Calculated properties

* monoclinic PtTeCl2 in C2/m, no. 12: rev-vdW-DF2 cell volume per atom 28.4 Å³ per atom
* KMnBi in P4/nmm: r²SCAN+rVV10 cell volume per atom 30.6 Å³ per atom
* tetragonal CsInSe2 in I-42d, no. 122: r²SCANh cell volume per atom 36.2 Å³ per atom
* cubic BeF2 in F-43m, no. 216: PBE cell volume per atom 21.9 Å³ per atom; vs measured: BeF2 (P6222): volume = 12.43 Å³/atom (diffraction)
* hexagonal BaGaGe in P-6m2, no. 187: r2SCAN cell volume per atom 27.7 Å³ per atom
* tetragonal CsNi2Te2 in I4/mmm, no. 139: PBE cell volume per atom 27.4 Å³ per atom
* triclinic SbOCl5 in P-1, no. 2: r²SCAN+D4 cell volume per atom 25.3 Å³ per atom
* monoclinic Mn2UO6 in C2/m, no. 12: r²SCAN+U cell volume per atom 11.7 Å³ per atom
* orthorhombic PbHgOCl2 in Pmma, no. 51: HSE06 cell volume per atom 22.9 Å³ per atom
* trigonal RbScSiO4 in P31c, no. 159: r2SCAN cell volume per atom 17.4 Å³ per atom
* hexagonal KIrS2 in P63/mmc, no. 194: r²SCAN+rVV10 cell volume per atom 19.7 Å³ per atom
* K2MnF4 in I4/mmm: r2SCAN cell volume per atom 16.3 Å³ per atom
* monoclinic BiBeCl5 in P21/c, no. 14: r²SCAN+rVV10 cell volume per atom 25.2 Å³ per atom
* vacancy-ordered double perovskite Cs2TiI6: r²SCAN+rVV10 cell volume per atom 41.4 Å³ per atom
* hexagonal Ti2CBi in P63/mmc, no. 194: r2SCAN cell volume per atom 15.9 Å³ per atom
* tetragonal PCl7 in P-421m, no. 113: r²SCAN+D4 cell volume per atom 29.8 Å³ per atom